DFT results

Task: estimate the DFT (PBEsol) result for TaPt2Cu in Pmmm.
Answer: volume 14.6 Å³/atom

Task: estimate the rVV10 result for V6IrGe in Pm-3.
Answer: volume 13.8 Å³/atom

Q: What does HSE06 hybrid DFT give for Lu3ScS3O4 in Amm2?
A: The volume is 15.5 Å³/atom.

Task: estimate the SevenNet-l3i5 (machine-learned potential) result for Y3Ru2In in P4/mmm.
Answer: volume 22.6 Å³/atom

Q: What does DFT (PBEsol) give for V3Ag in Pm-3n?
A: The volume is 13.9 Å³/atom.

Task: estimate the r2SCAN meta-GGA result for Rh2B in Pnnm.
Answer: volume 11.9 Å³/atom

Q: What does WC give for TaMo5 in P2/m (+1% uniaxial strain along [100])?
A: The volume is 15.9 Å³/atom.

Task: estimate the r²SCAN-L result for AgTeO in P1 (-1% biaxial strain in the (001) plane).
Answer: volume 20.4 Å³/atom

Q: What does PET-OMat-S (machine-learned potential) give for Pd4Ni in Fmmm?
A: The volume is 14.5 Å³/atom.

Task: estimate the PET-MAD-S 1.6+D3(BJ) (machine-learned potential) result for chalcopyrite CuBS2 (+4.5% uniaxial strain along [001]).
Answer: volume 14.1 Å³/atom

Task: estimate the MACE-MPA-0+D3(BJ) (machine-learned potential) result for GaBNAs in P-6m2 (at 1 GPa) (remark: doubtful: it relaxed to a cell whose proportions differ from the given one's by over 8%).
Answer: volume 14.7 Å³/atom

Q: What does r2SCAN meta-GGA give for TlInPbBr2I2 in Cm?
A: The volume is 39.3 Å³/atom.

Task: estimate the HSE06 hybrid DFT result for Sc6As2PSe3 in C2/m.
Answer: volume 19.9 Å³/atom

Task: estimate the HSE06+D3(BJ) result for MoPtS2Se2 in P-6m2.
Answer: volume 18.4 Å³/atom

Task: estimate the PET-OMat-S+D3(BJ) (machine-learned potential) result for β-gallium(II) sulfide in P63/mmc.
Answer: volume 21.3 Å³/atom
Experiment gives it a volume of 21.57 Å³/atom (diffraction).

Q: What does HSE06 hybrid DFT give for MgZrTeO6 in P312?
A: The volume is 12.1 Å³/atom.